Computed values

Q: What does r2SCAN+rVV10 give for bcc iron?
A: The bulk modulus is 177 GPa.
When it is measured, the bulk modulus is 170 GPa (293 K).

Q: What does PBEsol give for rhombohedral ordered GaP₀.₆As₀.₄ (No. 160)?
A: The mean electron mass is 0.12 m_e.

Q: What does PBEsol give for tetragonal RuCuAg (No. 107)?
A: The energy of formation is 0.39 eV/atom.

Q: What does PET-OMat-S (machine-learned potential) give for tetragonal LaBiAl₂O₆ (No. 123)?
A: The shear modulus (Hill average) is 121.1 GPa, the Young's modulus (Hill average) is 299.7 GPa, the elastic constant C11 is 315.1 GPa, the elastic constant C12 is 127.5 GPa, the elastic constant C13 is 128.2 GPa and the elastic constant C33 is 315.5 GPa.

Task: estimate the LDA result for anti-K2NiF4-type Ca₄P₂O (+2.25% biaxial strain in the (110) plane) (remark: doubtful).
Answer: mean electronic relative permittivity 8.030 and long-wavelength refractive index (mean over directions) 2.834

Q: What does LDA give for rhombohedral NaY₂FeO₆ (No. 148) (+1.5% uniaxial strain along [0001])?
A: The mean electron mass is 1.54 m_e.

Task: estimate the PET-OMAD-S+D3(BJ) (machine-learned potential) result for 2H-WSe2 (P63/mmc) (+2.4% biaxial strain in the (0001) plane).
Answer: volume 19.5 Å³/atom
Experiment gives unstrained WSe2 (P63/mmc) a volume of 20.26 Å³/atom (diffraction).

Task: estimate the PBEsol result for Cu3In2AlO6 (C2/m).
Answer: shortest distance from Al to its first shell of neighbours 1.903 Å and longest distance from Al to its first shell of neighbours 2.004 Å

Task: estimate the PET-OMat-S (machine-learned potential) result for a 2D sheet of antimony (Sb) (remark: without LO-TO splitting).
Answer: top optical phonon 204 cm-1

Q: What does PBE give for delafossite PdCoO₂ (-1.5% uniaxial strain along [1-100])?
A: The volume is 10.6 Å³/atom.

Task: estimate the PET-OMat-S (machine-learned potential) result for monoclinic B₅NP₄ (No. 8).
Answer: energy of formation -0.36 eV/atom

Q: What does r2SCAN give for monoclinic Ti₄TaW₃C₄ (No. 8) (+1% biaxial strain in the (001) plane)?
A: The volume is 12.9 Å³/atom.

Task: estimate the PBEsol result for RuCo2Ni2Si10 (I4mm) (-0.75% biaxial strain in the (001) plane).
Answer: volume 13.0 Å³/atom

Q: What does HSE06 give for ZrS2 (Fm-3m)?
A: The computed smallest direct gap is 0.575 eV.

Q: What does LDA give for trigonal ordered ZnS₀.₅Se₀.₅ (No. 156) (-0.75% biaxial strain in the (0001) plane)?
A: The lowest optical phonon at the zone centre (negative if imaginary) is 58.54 cm⁻¹, the mean electronic relative permittivity is 6.656 and the long-wavelength refractive index (mean over directions) is 2.580.

Task: estimate the PBE result for orthorhombic Fe₂Co₃Pt₃ (No. 69) (on the lattice of Fe2Co3Ni3) (remark: doubtful).
Answer: spin polarisation near the Fermi level -5.85 %

Task: estimate the LDA result for trigonal PbMnPAs (No. 156).
Answer: density of states within about 0.2 eV of the Fermi level 0.754 states/eV per atom and mean Fermi velocity 3.760 10⁵ m/s

Q: What does PBE give for ZnHfO3 (R3c)?
A: The computed band gap is 3.40 eV.

Task: estimate the PBE result for cubic perovskite BaMoO3 (Pm-3m) (at 10 GPa).
Answer: lattice constant a 3.992 Å, density 7.340 g/cm³, mean distance to the nearest neighbour 2.162 Å, shortest distance from Mo to its first shell of neighbours 1.996 Å, longest distance from Mo to its first shell of neighbours 1.996 Å and change in volume -4.911 %
As measured, BaMoO3 (cubic perovskite, Pm-3m) at ambient pressure has a density of 7.08 g/cm³ (theoretical density). As measured, BaMoO3 (perovskite type, Pm-3m) at ambient pressure has a = 4.04 Å.

Q: What does r2SCAN give for hexagonal Ir₆GeSi₂ (No. 174)?
A: The density of states within about 0.2 eV of the Fermi level is 0.931 states/eV per atom.

Q: What does SevenNet-l3i5 (machine-learned potential) give for Nb2As3 (C2/m)?
A: The lowest optical phonon at the zone centre (negative if imaginary) is 72.55 cm⁻¹.

Q: What does MACE-MPA-0 (machine-learned potential) give for InGaPSb (Pmm2)?
A: The bulk modulus is 53 GPa.

Q: What does PBEsol give for RuIrO4 (Cmmm) (-0.75% biaxial strain in the (100) plane)?
A: The volume is 10.3 Å³/atom.

Task: estimate the PBE result for trigonal ScGa₃O₆ (No. 164).
Answer: lowest optical phonon at the zone centre (negative if imaginary) 95.10 cm⁻¹